Calculated properties

- (100) LiGaSi$_2$O$_6$ clinopyroxene surface (#15): DFT (r2SCAN) surface energy per unit area 1.10 J m⁻²
- Be3Hf2O7 (P-421m): DFT (r2SCAN) electronic contribution to the dielectric constant from r2SCAN 4.02
- Ti$_2$TaAu$_2$C$_2$ (#166): DFT (r2SCAN) heat of formation -0.73 eV atom⁻¹
- NaY2Se3 (P63/mmc), (0001) surface, another cut: DFT (r2SCAN) surface energy per unit area 0.58 J m⁻²
- Tl$_2$Sc$_7$N$_6$ (#194): r2SCAN+rVV10 magnetic moment 0.00 Bohr magnetons per atom
- Ba3GaN3 (P63/m), (10-12) surface: DFT (r2SCAN) surface energy per unit area 0.49 J m⁻²
- skippenite (Bi$_2$TeSe$_2$) (#166): r2SCAN+D4 theoretical E$_g$^dir 1.04 eV [experiment: Bi2TeSe2 (alloy, R-3m): band gap 0.25 eV (ARPES at 10-80 K)]
- Hf4ZrC4N (C2/m): DFT (r2SCAN) shear modulus G 200 GPa, modulus of elasticity in tension 474 GPa